Calculated properties

| formula | symmetry | system | method | result | measured |
|---|---|---|---|---|---|
| SnGe | R-3m | -1.5% biaxial strain in the (11-20) plane | PBEsol | density of states within about 0.2 eV of the Fermi level 0.183 states/eV per atom; mean Fermi velocity 4.817 10⁵ m/s; energy relative to the unstrained cell 3.880 meV/atom; mean in-plane stress, positive in tension -1.354 GPa | - |
| Ba₂Zr₆BCl₁₇ | I4/m | biaxially strained by -1.2% in the (110) plane | PET-MAD-S 1.6 (machine-learned potential) | volume 26 Å³ per atom | unstrained Ba2Zr6BCl17 (I4/m): volume 25.01 Å³/atom (diffraction) |
| Mg2CdZnS4 | I-42m | -1.2% biaxial strain in the (001) plane | LDA | energy relative to the unstrained cell 0.943 meV/atom; mean in-plane stress, positive in tension -0.782 GPa | - |
| In2GaAlO4 | P312 | - | MACE-MPA-0 (machine-learned potential) | shear modulus (Hill average) 64.64 GPa; Young's modulus (Hill average) 166.2 GPa; highest zone-centre vibration of the computed cell 582.9 cm⁻¹; energy relative to the P-3m1 order -2.386 meV/atom | - |